First-principles data

Sr3Os2MnO9 (Cmcm) / PBE+U / magnetization M 0.00 μB/atom
Sb2SSeTe (R3m) / MACE-MPA-0+D3(BJ) (machine-learned potential) / isotropic shear modulus μ (Hill approximation) 18.70 GPa / polycrystalline Young's modulus (Hill) 49.16 GPa / c11 75.20 GPa / c12 30.03 GPa / c13 34.13 GPa / c33 54.60 GPa
Mg2TiSiO6 (R3) / PBE / conduction-band effective mass 2.13 m0
SnSiGe2 (R3m), ε_biax = +1% in the (0001) plane / PBE / a-axis lattice constant 4.215 Å / lattice constant c 20.44 Å / ρ_calc 4.626 g cm⁻³ / average nearest-neighbor distance ⟨dNN⟩ 2.499 Å / shortest Ge–neighbor distance in the first coordination shell 2.416 Å / longest Ge bond length in the first coordination shell 2.689 Å
CO2 (P42/mnm) / LDA (remark: without LO-TO splitting) / highest Γ-point phonon frequency 1150 cm^-1 [experimental value: CO2 (alpha-CO2 (cubic), Pa-3): highest zone-centre phonon 2344 cm⁻¹ (film, 65 K, infrared transmission spectroscopy)]
HfSSe, 2D sheet / WC / ionization energy 5.70 eV
GaAlO3 (R-3), +2.4% uniaxial strain along [0001] / PBE / atomic volume 9.6 Å^3/atom
cubic perovskite CaVO3 / PBEsol / ρ_calc 4.361 g cm⁻³ / average nearest-neighbor distance ⟨dNN⟩ 2.033 Å / a-axis lattice constant 3.755 Å / ⟨dNN⟩ (Ca site, 4-fold coordination) 2.655 Å [experimental value: a = 3.76 Å (cubic perovskite); CaVO3 (perovskite type, Pnma): density 4.291 g/cm³ (X-ray cell volume)]
Zr4Ni2P5 (P-3m1) / PBE / formation energy -1.19 eV/atom
In3Cu5O4 (C2/m) / LDA (remark: doubtful: it includes the strain energy of another functional's geometry) / formation energy -0.50 eV/atom
Sr2GaTaO6 (Fm-3m) / PBEsol / atomic volume 12.3 Å^3/atom [experimental value: Sr2GaTaO6 (I4/m): volume 12.27 Å³/atom (298 K, diffraction)]
SnGeO4 (Cmmm), +2.4% strain along [010], no Poisson relaxation / PET-OMat-S (machine-learned potential) / frequency of the lowest Γ-point optical mode (negative values denote imaginary frequencies) 69.47 cm^-1
AuAg2CuIn12 (Pmm2), at p = 2 GPa / PBEsol / atomic volume 23.0 Å^3/atom
TaW3S8 (Pmm2) / r²SCAN / density of states N(E) averaged over approximately EF ± 0.4 eV 0.201 states/eV per atom
Hg2Zn3SeTe4 (Imm2), ε_biax = +1.5% in the (001) plane / LDA / longest Zn bond length in the first coordination shell 2.624 Å / lattice strain Δd/d0 of the (001) planes -1.983 %
rock-salt AgBr (Fm-3m), -0.5% biaxial strain in the (111) plane / AM05 (remark: doubtful) / harmonic mean of the directional hole effective masses 0.533 m0 [experimental value: unstrained AgBr (Fm-3m): hole mass 0.79 m_e (single crystal, polaron mass; one of two values from band anisotropy, cyclotron resonance)]